## MgSeTe3Zn3 (space group P3m1, No. 156)
M06-SX results
calculated band gap: 1.73 eV

## Mg2SnSi2O8 (space group C2/m)
DFT (r2SCAN) results
calculated band gap: 4.30 eV

## cubic antiperovskite Ca3GeO (space group Pm-3m, No. 221), +1% biaxial strain in the (001) plane
WC results
calculated band gap: 0.00 eV
experimental value: Ca3GeO (Imma): optical gap 0.8 eV (from a Tauc plot for a direct gap, at room temperature, by diffuse reflectance, on a pressed powder)

## Y-Au-Zn compound Y2AuZn3 (space group P4mm, No. 99)
DFT (LDA) results
calculated band gap: 0.00 eV

## ordered Zr0.5Ti0.5Te2 (space group P2/m, No. 10)
rev-vdW-DF2 results
calculated band gap: 0.00 eV

## NiPt (space group Amm2), -0.5% uniaxial strain along [001]
PBEsol+DMFT results
calculated band gap: 0.00 eV
experimental value: unstrained Pt0.5Ni0.5 (alloy, disordered fcc, Fm-3m): band gap 0 eV (a metal, no gap)

## Rh2O3(II)-type Ga2O3
DFT (LDA) results
calculated band gap: 2.43 eV
experimental value: Ga2O3 (beta, monoclinic, C2/m): band gap 4.85 eV

## titanium cobalt silicide (TiCoSi) (space group Pnma, No. 62)
PBEsol+DMFT results
calculated band gap: 0.00 eV

## Cd3S2Te (space group Cm, No. 8), Imm2 order
hybrid DFT (HSE06) results
calculated band gap: 1.41 eV

## Mo-Mn-Al compound MoMn2Al5 (space group I4/mmm, No. 139)
DFT-PBEsol results
calculated band gap: 0.00 eV

## chromium nickel silicide (CrNiSi) (space group Pnma, No. 62), spins up-up-down-down
hybrid DFT (HSE06) results
calculated band gap: 0.00 eV

## Mg7Sn (space group Fm-3m), +3% biaxial strain in the (001) plane, other dimensions held
SOGGA11 results
calculated band gap: 0.00 eV

## Tm-Mn-Sn compound TmMn2Sn2 (space group I4/mmm, No. 139)
DFT-PBEsol results
calculated band gap: 0.00 eV

## C3H3N7S3 (space group P-1, No. 2)
rVV10 results
calculated band gap: 0.66 eV

## Na3MoO4 (space group I-42m)
LAK results
calculated band gap: 1.14 eV

## Ca2CrO6Sb (space group C2/m, No. 12), spins parallel
hybrid DFT (HSE06) results
calculated band gap: 3.37 eV

## cobalt germanide (CoGe) (space group P63/mmc, No. 194), started as wurtzite
hybrid DFT (HSE06) results
calculated band gap: 0.00 eV
experimental value: CoGe (P213): band gap 0 eV (metallic, no gap)

## C20H16Br2 (space group P-1, No. 2)
HISS results
calculated band gap: 4.50 eV

## WMo2SnSe8 (space group P3m1)
r2SCAN+D3(BJ) results
calculated band gap: 0.00 eV

## silver gold gallium fluoride (Ag2AuGaF6) (space group C2/m, No. 12)
hybrid DFT (HSE06) results
calculated band gap: 2.58 eV

## potassium sodium niobium selenide (KNaNb2Se6) (space group Cmm2, No. 35)
DFT (LDA) results
calculated band gap: 0.00 eV

## MgTaCo2 (space group Fm-3m)
WC results
calculated band gap: 0.00 eV

## lithium copper iodide (Li3CuI4) (space group Amm2, No. 38)
DFT (r2SCAN) results
calculated band gap: 2.73 eV

## Mn-Co-Ni compound MnCo2Ni (space group P4/mmm, No. 123)
PBEsol+SOC results
calculated band gap: 0.00 eV